Computed values

crystal & symmetry & system & functional & atomic volume [A^3/atom] & expt. \\
\hline
ilmenite-type zinc metasilicate & R$\bar{3}$ & +2% biaxial strain parallel to (10$\bar{1}$0) & DFT (PBEsol) & 9.3 & unstrained ZnSiO3 (C2/c): volume = 11.05 Å³/atom (diffraction) \\
Sr$_4$CuAuAs$_2$ & P4/mmm & - & MACE-MPA-0 (machine-learned potential) & 27.9 & - \\
Y$_6$CSb$_2$S$_3$ & C2/m & - & SG4 & 23.1 & - \\
Cs$_2$La$_2$OSe$_3$ & P3m1 & - & HSE06 hybrid DFT & 31.5 & - \\
CaMgZn$_2$Se$_4$ & Pm & - & r2SCAN meta-GGA & 26.1 & - \\
NiPt3Te4 & Fmmm & +3% biaxial strain in the (001) plane & r2SCAN meta-GGA & 26.7 & - \\
AuAlTeSe & P4mm & P = 8 GPa & DFT (PBEsol) & 20.0 & - \\
PtAs & P6$_3$/mmc & - & AM05 & 17.5 & - \\
COS & R3m & at 6 GPa & MACE-MPA-0+D3(BJ) (machine-learned potential) & 17.1 & - \\
Ta4SnC2Se & P-6m2 & - & mBEEF & 14.9 & - \\
cubic Laves phase erbium dialuminide & - & +1.6% biaxial strain parallel to (001) & SevenNet-0 (machine-learned potential) & 20.2 & - \\
Hf$_5$Bi$_2$N$_3$ & R$\bar{3}$m & - & r2SCAN meta-GGA & 16.1 & - \\